Simulation summary

Y6Rh2Al5SnGe4 in Amm2 by SevenNet-l3i5 (machine-learned potential) (remark: without LO-TO splitting) => highest-frequency Γ mode without LO–TO splitting 324 1/cm
CdBr2, two-dimensional (2D) nanosheet, uniaxial ΔL/L0 = -1% along the in-plane direction orthogonal to a shortest lattice vector by r2SCAN meta-GGA (remark: without LO-TO splitting) => highest-frequency Γ mode without LO–TO splitting 182 1/cm
Ba2CoNiSb2 in #187 by r2SCAN meta-GGA (remark: doubtful; without LO-TO splitting) => highest-frequency Γ mode without LO–TO splitting 222 1/cm
CSe2 in #136, P = 4 GPa by rVV10 (remark: without LO-TO splitting) => highest-frequency Γ mode without LO–TO splitting 1233 1/cm
Ba2Si3O8 in #4, under biaxial strain of +0.75% in the (001) plane by r2SCAN meta-GGA (remark: without LO-TO splitting) => highest-frequency Γ mode without LO–TO splitting 1162 1/cm
SrHfTeO6 in #149 by MACE-MPA-0 (machine-learned potential) (remark: without LO-TO splitting) => highest-frequency Γ mode without LO–TO splitting 661 1/cm
Mg2Sc6N in #225 by r2SCAN meta-GGA (remark: without LO-TO splitting) => highest-frequency Γ mode without LO–TO splitting 401 1/cm
W6PtCu in #123 by MACE-MPA-0 (machine-learned potential) (remark: without LO-TO splitting) => highest-frequency Γ mode without LO–TO splitting 179 1/cm
WAlS4 in #47 by PET-OMAD-S (machine-learned potential) (remark: without LO-TO splitting) => highest-frequency Γ mode without LO–TO splitting 481 1/cm
CrCu3 in #59 by PET-OMat-S (machine-learned potential) (remark: not the ground state; without LO-TO splitting) => highest-frequency Γ mode without LO–TO splitting 246 1/cm
CsCuGeF6 in #149 by DFT (PBEsol) (remark: without LO-TO splitting) => highest-frequency Γ mode without LO–TO splitting 555 1/cm
SnHg4SeTe4 in #44 by DFT (PBEsol) (remark: without LO-TO splitting) => highest-frequency Γ mode without LO–TO splitting 145 1/cm
Ta2MnAu9 in #123 by DFT (PBEsol) (remark: without LO-TO splitting) => highest-frequency Γ mode without LO–TO splitting 155 1/cm
Ag12In3Sn in P4/mmm by PET-OMat-S (machine-learned potential) (remark: without LO-TO splitting) => highest-frequency Γ mode without LO–TO splitting 137 1/cm
Ti3Pt2NiGe3 in #156 by PET-OMat-S+D3(BJ) (machine-learned potential) (remark: without LO-TO splitting) => highest-frequency Γ mode without LO–TO splitting 324 1/cm
PdPtIn3 in #10 by PET-OMat-S (machine-learned potential) (remark: without LO-TO splitting) => highest-frequency Γ mode without LO–TO splitting 175 1/cm
HfSiO4 in #216, uniaxially strained by -2.4% along [110] by r2SCAN meta-GGA (remark: without LO-TO splitting) => highest-frequency Γ mode without LO–TO splitting 1093 1/cm; vs observed: unstrained HfSiO4 (I41/amd): highest zone-centre phonon = 1022 cm⁻¹ (powder, Raman spectroscopy)
Sr2AgAl in #11 by PET-OMat-S (machine-learned potential) (remark: doubtful: it relaxed to a cell whose proportions differ from the given one's by over 8%; without LO-TO splitting) => highest-frequency Γ mode without LO–TO splitting 221 1/cm
TiCo2Ni in I-4m2 by SevenNet-l3i5 (machine-learned potential) (remark: without LO-TO splitting) => highest-frequency Γ mode without LO–TO splitting 292 1/cm
Sr3FeBi2O9 in #164 by SevenNet-0 (machine-learned potential) (remark: without LO-TO splitting) => highest-frequency Γ mode without LO–TO splitting 620 1/cm
Tl2WBr6 in #225 by PET-OMat-S (machine-learned potential) (remark: without LO-TO splitting) => highest-frequency Γ mode without LO–TO splitting 204 1/cm
Cs4HClBr2 in #10 by r2SCAN meta-GGA (remark: without LO-TO splitting) => highest-frequency Γ mode without LO–TO splitting 436 1/cm
CrCu4 in I4/m by MACE-MPA-0 (machine-learned potential) (remark: without LO-TO splitting) => highest-frequency Γ mode without LO–TO splitting 223 1/cm
Ti5Mo4Al in P4/mmm by DFT (PBEsol) (remark: without LO-TO splitting) => highest-frequency Γ mode without LO–TO splitting 318 1/cm
ReFe5Ni in #160 by MACE-MPA-0 (machine-learned potential) (remark: without LO-TO splitting) => highest-frequency Γ mode without LO–TO splitting 210 1/cm
C16H10O4S10 in #2 by r2SCAN+D3(BJ) (remark: without LO-TO splitting) => highest-frequency Γ mode without LO–TO splitting 3182 1/cm
BaEuAg2Cu2Ge4 in #21 by SevenNet-0 (machine-learned potential) (remark: without LO-TO splitting) => highest-frequency Γ mode without LO–TO splitting 195 1/cm
Mg2NbN3 in #64 by PET-OMat-S (machine-learned potential) (remark: without LO-TO splitting) => highest-frequency Γ mode without LO–TO splitting 912 1/cm
CO2-I, P = 4 GPa by DFT-LDA (remark: without LO-TO splitting) => highest-frequency Γ mode without LO–TO splitting 2432 1/cm; vs observed: CO2 (alpha-CO2 (cubic), Pa-3): highest zone-centre phonon = 2344 cm⁻¹ (film, 65 K, infrared transmission spectroscopy)
Ga5Al3N4As4 in #160 by SevenNet-0 (machine-learned potential) (remark: without LO-TO splitting) => highest-frequency Γ mode without LO–TO splitting 590 1/cm
SrHfP2O8 in P-3 by MACE-MPA-0 (machine-learned potential) (remark: without LO-TO splitting) => highest-frequency Γ mode without LO–TO splitting 1148 1/cm
Mn5Fe3 in #65 by DFT (PBEsol) (remark: doubtful; without LO-TO splitting) => highest-frequency Γ mode without LO–TO splitting 269 1/cm